First-principles data

crystal  space group  case  measured  method  remark  result
Hg3S2Se  Imm2, no. 44  -  -  PET-OMat-S (machine-learned potential)  -  bulk modulus K 46 GPa
SbB3P4  Amm2, no. 38  -  -  HSE06  -  calculated E_gap 0.0 eV
CoPt  Pm-3m, no. 221  under 4 GPa  CoPt (CuAuI type, P4/mmm) at ambient pressure: ordered moment = 1.6 μB (for Co, atomically ordered)  rSCAN  -  N(E) within ~0.2 eV of EF 0.822 states/eV per atom; average electron speed at the Fermi level 4.522 10⁵ m/s; near-EF spin polarization -81.46 %; largest local spin magnetic moment μ_spin 2.145 μB
trigonal Se  P3221, no. 154  -  volume = 26.10 Å³/atom (diffraction)  PBE+D3(BJ)  doubtful: it relaxed to a cell whose proportions differ from the given one's by over 8%  mean atomic volume 24 Å³ per atom
Na2H2AsCl  Pm, no. 6  fixed Na2H2PCl cell  -  PBE  doubtful  N(E) within ~0.2 eV of EF 0.070 states/eV per atom
ZrWSi4  F222, no. 22  -  -  LDA  doubtful: it includes the strain energy of another functional's geometry  ΔEf -0.5 eV per atom
ScGaAlN3  I4mm, no. 107  fixed ScInAlN3 cell  -  PBE  doubtful  conduction-band effective mass 0.32 m0
BaGeSi3O9  P-6c2, no. 188  -  -  PBE  -  density 3.895 g/cm3; mean nearest-neighbour (NN) spacing 1.734 angstrom; lattice parameter a 6.675 angstrom; c 9.682 angstrom; average distance from the Ge site to its 6 nearest neighbors 1.904 angstrom
WVO4  Cmmm, no. 65  -  -  RPBE  -  calculated E_gap 0.0 eV
InAl3N4  Cm, no. 8  -1.5% axial strain in the [010] direction  -  PBEsol  doubtful  direction-averaged hole mass mh (harmonic mean) 0.735 m0
Li4NH  I41/a, no. 88  (100)-plane biaxial strain: +1%  -  revPBE+D3(BJ)  -  direction-averaged hole mass mh (harmonic mean) 2.286 m0
GaBAsSb  Pmm2  -  -  WC  doubtful  N(E) within ~0.2 eV of EF 0.062 states/eV per atom
InGa2AlP4  Pm, no. 6  -  -  HSE06@PBE  -  calculated E_gap 1.8 eV
Mg4ZnO5  I4/mmm  -  -  PBEsol  -  ΔEf -2.5 eV per atom
CuAu2AgSn4  P2/m, no. 10  -  -  PBEsol  -  density 10.07 g/cm3; mean nearest-neighbour (NN) spacing 2.729 angstrom; lattice parameter a 5.417 angstrom; unit-cell edge length b 4.273 angstrom; c 7.407 angstrom; conventional-cell β 90.35 deg
WMo2S6  P3m1, no. 156  +1% axial strain in the [11-20] direction  -  PBE+D3(BJ)  doubtful  conduction-band effective mass 0.63 m0
BaBr2  P-62m, no. 189  fixed BaCl2 cell  -  PET-OMAD-S (machine-learned potential)  -  shear modulus (VRH average) 19.75 GPa; isotropic Young's modulus in the Voigt–Reuss–Hill (VRH) scheme 53.44 GPa; C11 87.00 GPa; C12 50.23 GPa; C13 50.01 GPa; C33 73.06 GPa
Hf2Se3Te  Cm, no. 8  ordered, space group Cm  -  MACE-MPA-0+D3(BJ) (machine-learned potential)  -  mean atomic volume 26 Å³ per atom
FeCoB2  Pmn21  +3% biaxial strain in the (001) plane  -  LDA  -  magnetization M 0.3 μB per atom
AlIn3P4  P-43m, no. 215  -  -  PET-OMat-S (machine-learned potential)  -  mean atomic volume 25 Å³ per atom
GeSiO4  P312, no. 149  -  -  rigid-ion Morse (force field)  doubtful  mean atomic volume 19 Å³ per atom
Co3Pd4Ni3  Cm, no. 8  -0.8% axial strain in the [100] direction  -  PBEsol  -  magnetization M 0.9 μB per atom
Bi2Te3  -  sheet  -  SevenNet-l3i5 (machine-learned potential)  -  average in-plane Young's modulus of the sheet 33.34 N/m
Ba2ZrNbO6  Fm-3m  -  -  SCAN  -  N(E) within ~0.2 eV of EF 0.228 states/eV per atom